Simulation summary

| Crystal | Symmetry | System | Theory | Remark | Result | observed |
|---|---|---|---|---|---|---|
| Ti | Im-3m | - | MEAM (force field) | doubtful: the cell is unstable against strain in DFT | elastic modulus C11 108.2 GPa; elastic modulus C12 109.9 GPa; elastic modulus C44 62.08 GPa | - |
| LaRu3Si2 | P6/mmm | - | PET-MAD-S 1.6 (machine-learned potential) | - | volume 16.7 Å³/atom | LaRu3Si2 (P63/m): volume 16.55 Å³/atom (diffraction) |
| FeVSi2 | P2_1 | - | MACE-MPA-0 (machine-learned potential) | - | E_form -0.43 eV atom⁻¹ | - |
| orthorhombic CaBr2 | - | - | vdW-DF-cx | - | m_h* (harmonic average over directions) 0.934 m₀ | - |
| body-centered cubic Nb | - | - | GFN1-xTB (tight binding) | - | G_VRH 35.92 GPa; Hill-averaged Young's modulus 96.13 GPa; elastic modulus C11 140.7 GPa; elastic modulus C12 78.10 GPa; elastic modulus C44 39.37 GPa; Voigt-Reuss-Hill Poisson ratio ν_VRH 0.338 | shear modulus 38 GPa (bcc), Young's modulus 103 GPa (wire), C11 240.2 GPa (bcc, single crystal, 298 K), C12 134.5 GPa (bcc, single crystal, 300 K), C44 28.7 GPa (single crystal, 300 K), Poisson's ratio 0.39 (bcc) |
| MoCo2Ni | Pmm2 | - | PET-OMat-S (machine-learned potential) | - | lowest q = 0 optical phonon frequency ν_opt (minus sign if imaginary) 116.9 cm^-1 | - |
| HfSnTe4 | - | 2D form | PBEsol+SOC | - | workfunction 5.12 eV | - |
| Cd4SeTe3 | Cm | -2.4% biaxial strain in the (100) plane | Stillinger-Weber (force field) | - | E_strain 10.57 meV atom⁻¹; average in-plane stress (tensile positive) -2.225 GPa | - |
| beta-Si3N4 | - | started as P63/m | PBEsol | - | static dielectric constant κ 8.2 | static permittivity 7.9 (ceramic, hot-pressed, at 10 GHz) |
| V3PdCd8 | P4/mmm | - | optB88-vdW | not the ground state; doubtful: it includes the strain energy of another functional's geometry | E_form 0.16 eV atom⁻¹ | - |
| InGaZnO4 | R3m | -1.5% uniaxial strain along [1-100] | PBE | - | strain averaged over the two transverse directions 0.518 % | - |
| rutile TiO2 | P4_2/mnm | - | GW (G0W0 from LDA) | - | computed E_gap 3.19 eV | band gap 3.0 eV (rutile) |